DFT results

crystal  symmetry  system  method  remark  calculated electronic band gap [eV]  measured
AlBN2  P3m1  (0001)-plane biaxial strain: -3%  GW (G₀W₀@PBEsol)  -  4.9  -
GeSn2N4  Pm  -  LAK  -  1.1  -
gallium monosulfide  -  2D form  PW91  -  2.3  -
InLiSeTe  I212121  (001)-plane biaxial strain: +0.75%  AM05  -  1.5  -
AlSc3O6  R3  using the Ga3AlO6 cell parameters  WC  -  4.6  -
La4N2S3  Pnnm  -  HSE06@PBE  -  2.1  -
MoSnSe4  -  2D form, using the SnMoS4 cell parameters  DFT-PBEsol  -  0.0  -
Sn2SiGeS4Se4  C2  -  PBEsol0  -  3.4  -
SnSi3CGe3  Cm  [100] axis strained by +2%, remaining dimensions unchanged  DFT-PBE  doubtful: the gap is so narrow that the bands may be crossed or inverted  0.1  -
c-hafnium(IV) oxide  -  -  DFT-PBE  -  3.8  HfO2 (phase not stated): band gap = 6.0 eV (gate dielectric)
ordered Si0.5Ge0.25Sn0.25  Cm  (001)-plane biaxial strain: +0.5%  DFT-PBE  -  0.0  -
NiPSe3  R3  +1.5% biaxial strain in the (0001) plane  hybrid DFT (HSE06)  -  2.5  unstrained NiPSe3 (C2/m): optical gap = 1.2 eV
luzonite-type In0.25Ga0.75As  -  -  PBE+D3  -  0.2  In0.25Ga0.75As (alloy, F-43m): band gap = 1.18 eV (film, strained on GaAs, optical measurement)
YSc2AlN4  Pmm2  -  hybrid DFT (HSE06)  -  1.4  -
ordered Hf0.75Zr0.25O2  Amm2  -  HSE06@PBE  -  6.4  -
InY3N4  R-3m  uniaxial strain ∥ [0001]: -2.4%  r2SCAN0  -  2.9  -
V2SnS6  -  2D form  WC  -  0.0  -
WS2  P63/mmc  +2.4% biaxial strain in the (0001) plane  hybrid DFT (HSE06)  -  1.3  unstrained WS2 (P63/mmc): band gap = 1.4 eV (bulk, indirect)
rhombohedral Bi  R-3m  -  AM05+SOC  -  0.0  smallest direct gap = 0.01 eV (0 K, L-point gap of a semimetal, indirect band overlap)
BiGaO3  C2/m  -  DFT (r2SCAN)  -  2.0  -
Al4Te2SeS  -  2D form  HSE06@PBE  -  2.1  -
NbTi3N4  Cmmm  -  DFT-PBEsol  -  0.0  -
BaSnF4  P21  on the lattice of PbSnF4  HSEsol  -  4.8  -
Sr2HfSnO6  P4/mmm  at 6 GPa  DFT-PBE  -  2.5  -
B4N3P  R-3m  [1-100], [11-20] shear strain component = +3%  PBE+D3(BJ)  -  2.3  -
Ba2YNbO6  Fm-3m  +1.5% uniaxial strain along [111]  HSE06@PBE  -  4.8  unstrained Ba2YNbO6 (Fm-3m): band gap = 3.8 eV (powder, diffuse reflectance)
SnGeO4  Pmn21  +3.38% shear strain between [001] and [100]  HSE06@PBE  -  2.4  -
InB5N6  P-62m  -  rSCAN  -  3.6  -
Ba2BiSbO6  Fm-3m  +1.2% biaxial strain in the (001) plane  GLLB-SC  -  3.1  -
TiSiC2  P3m1  -  DFT-PBEsol  -  0.9  -
lead zirconate titanate 50/50  P4/mmm  5 GPa, Cmmm starting geometry  DFT-PBE  -  2.3  -
GaInO3  C2/m  P = 16 GPa  mBJ  -  3.9  GaInO3 (β-Ga2O3 type, C2/m) at ambient pressure: band gap = 3.3 eV (approximate)